Computed values

DFT-HSE06 gives CuPS in No. 62 a theoretical band gap of 0.5 eV.

DFT-PBEsol gives the titanium rhodium arsenide TiRh2As in No. 225 a theoretical band gap of 0.0 eV.

G0W0 with spin-orbit coupling predicts that PbBiO2Cl in Cmcm has a theoretical band gap of 3.3 eV. In experiments on it, the optical gap is 2.45 eV (at an unstated temperature, by diffuse reflectance, on a powder).

DFT-HSE06 predicts that the magnesium gallium nitride MgGa2N2 in No. 194 has a theoretical band gap of 2.6 eV.